Formula; Space group; Case; Method; Remark; Result; measured
BaSb2; #141; -; MACE-MPA-0 (machine-learned potential); -; "G_Hill 2.06 GPa; VRH-averaged elastic modulus E 6.09 GPa; elastic modulus C11 46.11 GPa; elastic modulus C12 38.18 GPa; elastic modulus C13 41.24 GPa; elastic modulus C33 42.41 GPa"; -
NbRh; P4/mmm; Na substituting for Nb, 1 in 16; DFT (LDA); -; density of states N(E) averaged over approximately E_F ± 0.4 eV 0.876 states/eV per atom; -
VCl3; P-31m; neutral Cl vacancy, 24-atom cell; B3LYP; -; "calculated energy gap between occupied and unoccupied states 0.880 eV; net μ_spin per cell 13 μ_B; maximum site-projected spin moment 2.101 μ_B"; -
KLiAgVO4; I-4; -; MACE-MPA-0+D3(BJ) (machine-learned potential); -; atomic volume 13.8 Å^3/atom; -
gadolinium(III) telluride (Gd2Te3); #62; (100)-oriented surface, film 11.9 angstroms in thickness; DFT (r2SCAN); -; maximum site-projected spin moment 7.079 μ_B; -
BiCuSr; #187; (11-20)-oriented surface, film 18.2 angstroms in thickness; hybrid DFT (HSE06); doubtful: it includes the strain energy of another functional's geometry; surface energy σ 0.69 J/m^2; -
barium nitride hydride (Ba2NH); #160; neutral point defect H_i, 28 atoms per supercell, pure elements as reference; hybrid DFT (HSE06); doubtful: it includes the strain energy of another functional's geometry; defect formation enthalpy ΔH_f 0.16 eV; -
Cu2AgPSe4; #121; -; MS0; -; electron effective mass m* 0.09 mₑ; -
Cu2Pt7; #162; point defect Au_Cu, sublattice concentration 1/6; DFT (LDA); doubtful: it includes the strain energy of another functional's geometry; energy of substitution 0.56 eV; -
Na4MoN2SO; P1; -; PET-MAD-S 1.6 (machine-learned potential); -; "G_Hill 17.73 GPa; VRH-averaged elastic modulus E 45.69 GPa; maximum zone-centre vibrational frequency of the computational cell 945.9 1/cm; Poisson's ratio (Hill) 0.288; polycrystalline longitudinal sound velocity 4.623 km/s; transverse sound velocity v_t of the polycrystalline aggregate 2.521 km/s"; -
AlTa2; #141; (001)-oriented surface, film 6.5 angstroms in thickness; DFT (PBEsol); -; surface energy σ 2.27 J/m^2; -
Hf2CoAu; P21/m; (010) surface, 4.2 Å film; rMS-RPBEl; -; density of states N(E) averaged over approximately E_F ± 0.2 eV 0.900 states/eV per atom; -
GaIr3Hf3Ge2; #189; (10-10)-oriented surface, film 11.3 angstroms in thickness; PET-OMAD-S (machine-learned potential); -; surface energy σ 2.38 J/m^2; -
AlPtLa; #62; point defect Ir_Pt, sublattice concentration 1/8; optB88-vdW; doubtful: it includes the strain energy of another functional's geometry; energy of substitution 0.68 eV; -
GdYNb2O8; I-4m2; -; DFT (PBEsol); -; magnetic moment 0.58 μ_B/atom; -
ordered ScSe0.75S0.25; #65; -; DFT (PBEsol); -; density of states N(E) averaged over approximately E_F ± 0.4 eV 0.499 states/eV per atom; -
Al2Ni3PdHf2; #156; neutral point defect Pd_i, periodic cell with 32 atoms; r²SCAN+rVV10; -; density of states N(E) averaged over approximately E_F ± 0.4 eV 0.505 states/eV per atom; -
Al2Ga4As3P3; #5; -; DFT (LDA); -; formation energy -0.41 eV atom⁻¹; -
Ag2Pd5; #15; (001)-oriented surface, film 10.7 angstroms in thickness; HISS; doubtful: it includes the strain energy of another functional's geometry; surface energy σ 1.40 J/m^2; -
GaAl3As3Sb; P3m1; (11-20) surface, 10.2 Å film; MS-PBEl; doubtful: it includes the strain energy of another functional's geometry; surface energy σ 0.53 J/m^2; -
Mo4Zr4CN7; #6; -; DFT (PBEsol); -; density of states N(E) averaged over approximately E_F ± 0.4 eV 0.396 states/eV per atom; -
ZnAuNi2; -; (100) slab, ~8 Å thick, indexed on the ordered crystal's axes, outermost Au replaced by Cu; HSE12s; doubtful: the cells may be in different spin or electronic states, so their differences needn't come from the stated change; workfunction 4.48 eV; -
ZrLiCsF6; #149; (11-20)-oriented surface, film 5.5 angstroms in thickness; BEEF-vdW; -; VBM depth below vacuum 9.26 eV; -
Cd3Hg2STe4; R3m; -; EV93; -; electron effective mass m* 0.05 mₑ; -
SrCaNi4Sn2; P-6m2; neutral Ni vacancy (7-fold site), 32-atom cell, from the pure elements; rev-vdW-DF2; doubtful: it includes the strain energy of another functional's geometry; defect formation enthalpy ΔH_f 0.31 eV; -
Ba2GeBi2; C2/m; (010) surface, 4.6 Å film; DFT (r2SCAN); -; "average nearest-neighbor distance 3.048 Å; film thickness measured between the outermost atomic centers 3.363 Å; smallest interatomic separation 2.816 Å"; -
LaRhNiSnAs; P4/nmm; -; SevenNet-0 (machine-learned potential); -; atomic volume 19.6 Å^3/atom; -
Zr4SiC2; #63; -; DFT (PBEsol); -; compression modulus 172 GPa; -
Pd4La2As3P; #115; -; hybrid DFT (HSE06); -; density of states N(E) averaged over approximately E_F ± 0.4 eV 0.273 states/eV per atom; -
Sc2NO; #15; -; DFT (PBEsol); -; atomic volume 10.9 Å^3/atom; -
Be2Si2NAs3; #5; -; MS-PBEl; -; 50th-percentile optical transition energy 4.849 eV; -
post-perovskite magnesium metagermanate; -; point defect Mo_Mg, sublattice concentration 1/6; r²SCAN+D3(BJ)-ATM; doubtful: the moment doesn't fit the electron count, so bands are partly filled on this k-mesh; "calculated largest spacing between adjacent energy levels near the Fermi level 2.693 eV; calculated energy gap between occupied and unoccupied states 0.000 eV"; undoped MgGeO3 (Pbca): optical gap = 5.68 eV (polycrystal, 295 K, diffuse reflectance)